Calculated properties

r2SCAN gives PuPd2Si2 [I4/mmm] a max. atomic moment of 4.90 μ_B, a saturation magnetisation μ_0M_s of 0.00 T, an absolute value of the spin polarization at EF of 0.00 % and an energy of the lowest non-ferromagnetic order relative to the ferromagnetic state of -30 meV per magnetic atom. r2SCAN gives kagome FeSn [P6/mmm, No. 191] a max. atomic moment of 2.60 μ_B, a saturation magnetisation μ_0M_s of 0.76 T, an absolute value of the spin polarization at EF of 8 % and an energy of the lowest non-ferromagnetic order relative to the ferromagnetic state of 13 meV per magnetic atom. When it is measured, the ordered moment is 1.85 μB (for Fe, at 100 K, by neutron diffraction, on a powder). r²SCAN+U gives Ba3CaCr4(PO4)8 [C2, No. 5] (remark: the magnetic order is undecided) a max. atomic moment of 1.80 μ_B, a saturation magnetisation μ_0M_s of 0.15 T and an energy of the lowest non-ferromagnetic order relative to the ferromagnetic state of 0.0 meV per magnetic atom. r²SCAN+rVV10 predicts that Ag12Zn11In12OsSe36 [Cm, No. 8] (remark: the magnetic order is undecided) has a max. atomic moment of 0.90 μ_B, a saturation magnetisation μ_0M_s of 0.00 T, an absolute value of the spin polarization at EF of 0.00 % and an energy of the lowest non-ferromagnetic order relative to the ferromagnetic state of -2 meV per magnetic atom. r2SCAN predicts that AgBe35O36 [Cm, No. 8] (remark: the magnetic order is undecided) has a max. atomic moment of 0.36 μ_B, a saturation magnetisation μ_0M_s of 0.02 T and an energy of the lowest non-ferromagnetic order relative to the ferromagnetic state of 0.0 meV per magnetic atom. r2SCAN gives Y12Al3O5 [Ia-3d, No. 230] (remark: the magnetic order is undecided) a max. atomic moment of 0.04 μ_B, a saturation magnetisation μ_0M_s of 0.06 T and an absolute value of the spin polarization at EF of 26 %. r2SCAN gives V16CSe15 [Fmm2, No. 42] a max. atomic moment of 2.35 μ_B, a saturation magnetisation μ_0M_s of 0.00 T and an energy of the lowest non-ferromagnetic order relative to the ferromagnetic state of -212 meV per magnetic atom. r2SCAN predicts that NiAs-type MnSb [P63/mmc] has a max. atomic moment of 3.90 μ_B, a saturation magnetisation μ_0M_s of 1.00 T, an absolute value of the spin polarization at EF of 5 % and an energy of the lowest non-ferromagnetic order relative to the ferromagnetic state of 80 meV per magnetic atom. Experiment gives it an ordered moment of 3.3 μB (NiAs type, powder, for Mn, 293 K, magnetic form factor extrapolated to zero scattering vector, neutron diffraction) and a saturation magnetisation of 0.89 T (293 K).